DFT results

α-cristobalite SiO2 (space group P41212) was studied in PET-OMat-S (machine-learned potential), where its average volume per atom equals 15.3 A^3/atom. When it is measured, the volume is 14.40 Å³/atom (338 K, diffraction).
Within HSE06, SrS2 (space group C2/c, #15) is found to have a unit cell dimension a of 9.052 Å, a b-axis lattice constant of 4.561 Å, a cell parameter along the c axis of 8.492 Å, a crystal density of 3.270 g/cm3, a nearest-neighbor distance averaged over all atoms of 2.411 Å and a cell angle beta (conventional cell) of 118.5 deg.
Within r2SCAN, Cu2ZnGeTe4 (space group I-42m) (-0.75% uniaxial strain along [100]) (remark: without LO-TO splitting) is found to have an ω_max(Γ) of 224 cm-1.
Within HISS, rhombohedral Ba2BiSbO6 (keeping the Sr2BiSbO6 lattice) is found to have a computed bandgap of 3.75 eV.
Within MACE-MPA-0 (machine-learned potential), CdPbTe2 (space group R3m) is found to have an average volume per atom of 42.2 A^3/atom.
Within HSE03, Ba2VO4 (space group I4/mmm, #139) is found to have an average volume per atom of 15.1 A^3/atom.
Within SOGGA, Na2ScO6Cl (space group R-3) (remark: doubtful) is found to have a direction-averaged optical dielectric constant of 4.867 and a directionally averaged long-wavelength refractive index of 2.206.
AlBNP (space group Pmm2) (-1.2% uniaxial strain along [001]) was studied in PBEsol, where its average volume per atom equals 11.0 A^3/atom.
Ni3Al2Sn (space group P-3m1) was studied in HSE06 (remark: without LO-TO splitting), where its ω_max(Γ) equals 297 cm-1.
γ′-Fe4N was studied in rev-vdW-DF2, where its magnetization M equals 1.95 μB per atom. In the lab, Fe4N (Pm-3m) shows a saturation moment per atom of 1.78 μB (0 K, absolute saturation).
Within r2SCAN0, GaAl2B2Sb5 (space group R3m, #160) ([0001] axis strained uniaxially by -0.5%) is found to have an average volume per atom of 24.1 A^3/atom.
Within rMS-RPBEl, Rh2In3 (space group P-3m1, #164) (under an applied pressure of 4 GPa) is found to have a DOS within ~0.2 eV of E_F of 0.629 states/eV per atom.
Sr2SbH (space group P4/nmm) was studied in PBEsol, where its incompressibility equals 38 GPa.
Within r2SCAN+rVV10, Sr3CuAg2As3 (space group R32, #155) (ε_biax = -3% in the (10-10) plane) is found to have an average volume per atom of 22.9 A^3/atom.
Mg5C (space group R-3m, #166) was studied in optPBE-vdW, where its average volume per atom equals 20.3 A^3/atom.
Ga4Te3Se (space group P3m1) (at 1.5 GPa) was studied in HSE06+D3(BJ), where its computed bandgap equals 0.66 eV.